DFT results

Calculations on the Ba2CdB2O6(100) surface (C2/m) (8.5-Å-thick slab) with HSE03 yield a calculated direct band gap of 3.831 eV.

With SCAN+rVV10, we obtain for the (10-11) surface of AlB2 (P6/mmm) (6.1 Å film) (remark: doubtful: it includes the strain energy of another functional's geometry) a surface energy per unit area of 1.92 J/m².

With DFT-HSE06, we obtain for CsRu2P2 (I4/mmm) a V/N of 22.8 Å3/atom.

Calculations on Hf3ZrMn4Rh4Ge4 (P-43m) with SOGGA11 (remark: doubtful: it includes the strain energy of another functional's geometry) yield a formation energy per atom of -0.55 eV per atom.

With DFT-PBEsol, we obtain for Sr3FeN3 (P6_3/m) a D(E) averaged from about 0.4 eV below to about 0.4 eV above EF of 0.378 states/eV per atom and a largest atomic spin magnetic moment of 1.444 Bohr magnetons.

Calculations on the Mg2Ga(10-10) surface (R32) (6.2-Å-thick slab) with DFT-PBEsol yield an average nearest-neighbour interatomic distance of 2.837 Å, a slab thickness d between the centres of the outermost atoms of 4.760 Å and a separation of the closest pair of atoms of 2.756 Å.

Calculations on ordered In0.75Ga0.25Se (R3m) with r2SCAN+D3(BJ) yield a lattice parameter a of 3.953 Å and a lattice parameter c of 50.13 Å.

Calculations on a Ba-on-W substitution (5-fold site) in alpha-La2W2O9 (1 of 4 replaced) with DFT (LDA) (remark: doubtful: the moment doesn't fit the electron count, so bands are partly filled on this k-mesh) yield a calculated widest gap in the density of states around EF of 2.503 eV and a calculated energy gap between occupied and unoccupied states of 0.000 eV.

With mBEEF, we obtain for Y3Sc3In2N8 (P2/m) a formation energy per atom of -1.41 eV per atom.

With SevenNet-0 (machine-learned potential), we obtain for Cu2HgSnSe3Te (Cm) a V/N of 27.0 Å3/atom.

With DFT-r2SCAN, we obtain for Cs3KAg2As2 (Pm) a formation energy per atom of -0.48 eV per atom.

With DFT-PBEsol, we obtain for the TiMn2Al(110) surface (Fm-3m) (6.2-Å-thick slab) (remark: doubtful) a WF of 4.70 eV.

With vdW-DF-cx, we obtain for a neutral vacant Zn site in Li2MgZnN2 (R3m) (24-atom host supercell) a calculated widest gap in the density of states around EF of 1.895 eV and a calculated energy gap between occupied and unoccupied states of 0.000 eV.

Calculations on a neutral vacant Ga site (site 7 of 8) in Ga8PAs4Sb3 (R3m) (48-atom host supercell) with DFT-r2SCAN yield a largest atomic spin magnetic moment of 0.323 Bohr magnetons.

With DFT-HSE06, we obtain for MgSnZn2O4 (Cm) a calculated widest gap in the density of states around EF of 2.215 eV and a calculated energy gap between occupied and unoccupied states of 2.215 eV.

With DFT-r2SCAN, we obtain for V2Mo2Si7Ge (Cm) a polycrystalline transverse sound velocity of 5.198 km s⁻¹ and a Debye temperature derived from elastic moduli of 721.4 K.

With DD-r2SCANH, we obtain for a H-on-O substitution (site 3 of 4) in SrB4O7 (strontium tetraborate) (Pmn2_1) (1 of 28 replaced) (remark: doubtful) a calculated widest gap in the density of states around EF of 4.689 eV. Experimentally, undoped SrB4O7 (orthorhombic Pmn21) has an optical gap of 10.33 eV (optical absorption edge).

Calculations on Cu3PS4 (copper(I) tetrathiophosphate) (Pmn2_1) with DFT-HSE06 yield a calculated widest gap in the density of states around EF of 2.243 eV and a calculated energy gap between occupied and unoccupied states of 2.243 eV.

Calculations on Cd2HgZn2Se5 (R3m) with MACE-MPA-0 (machine-learned potential) yield a lowest optical phonon frequency at Γ (imaginary shown as negative) of 20.63 cm-1.

Calculations on an Ir-on-Ru substitution in Ca2LaRuO6 (R-3) (1 of 4 replaced) with B1WC yield a calculated energy gap between occupied and unoccupied states of 0.000 eV, a net spin magnetization integrated over the cell of 11 Bohr magnetons and a largest atomic spin magnetic moment of 2.108 Bohr magnetons.

Calculations on AgGaS2 (P3m1) with PET-OMAD-S (machine-learned potential) yield a GH of 12.79 GPa, a Young's modulus (Voigt–Reuss–Hill average) of 36.44 GPa, a C11 of 100.0 GPa, a C12 of 67.42 GPa, a C13 of 57.29 GPa and a C33 of 181.7 GPa. As measured, AgGaS2 (I-42d) has a shear modulus of 19 GPa and a Young's modulus of 52 GPa.

Calculations on a (11-20)-oriented surface of BaPbF6 (barium hexafluoroplumbate(IV)) (R-3) (3.7-Å-thick slab) with mBEEF yield an ionization energy of 9.71 eV.

With DFT-HSE06, we obtain for a neutral vacant In site in CoNiInSb (Pmma) (32-atom host supercell) a D(E) averaged from about 0.4 eV below to about 0.4 eV above EF of 0.349 states/eV per atom, a spin polarization near EF of 1.65 %, a net spin magnetization integrated over the cell of 11.29 Bohr magnetons and a largest atomic spin magnetic moment of 1.750 Bohr magnetons.

With DFT-HSE06, we obtain for the NbCo(10-10) surface (P6_3/mmc) (4.3-Å-thick slab) (remark: doubtful) a WF of 4.02 eV.

With DFT-HSE06, we obtain for the (10-10) surface of Cs2SrMnBr6 (P-3m1) (6.7 Å film) a calculated E_gap of 4.69 eV.

With DFT-PBEsol, we obtain for Ti substituting for Mn (next to 8 Al and 4 Mn) in Mn5Al8 (R3m) (1 in 10) a lattice parameter a of 12.59 Å, a lattice parameter c of 7.699 Å, an average nearest-neighbor distance at the 12-coordinate dopant site of 2.707 Å and a per-atom volume change ΔV/V0 of 2.618 %.

Calculations on a neutral Ni interstitial in RuNi3Si8 (Fmmm) (24-atom simulation cell, with respect to the elemental phases) with optB88-vdW (remark: doubtful: it includes the strain energy of another functional's geometry) yield a ΔEf of 0.55 eV.

With DFT-HSE06, we obtain for the BaMgGe(110) surface (P2_13) (15.3-Å-thick slab) an EA of 2.12 eV.

With r2SCAN+D3(BJ), we obtain for ScBiTe3 (R3m) a formation energy per atom of -0.84 eV per atom.

Calculations on Sc6FeSe2 (P-62m) with DFT-PBEsol yield a lowest optical phonon frequency at Γ (imaginary shown as negative) of 75.58 cm-1.

Calculations on a neutral vacant O site (site 2 of 3) in johachidolite CaAlB3O7 (48-atom simulation cell, with respect to the elemental phases) with DFT-r2SCAN yield a ΔEf of 6.89 eV.

With PET-OMAD-S+D3(BJ) (machine-learned potential), we obtain for Y substituting for Ag in AgInTe2 (I-42d) (1 in 8) a substitutional energy of -1.30 eV.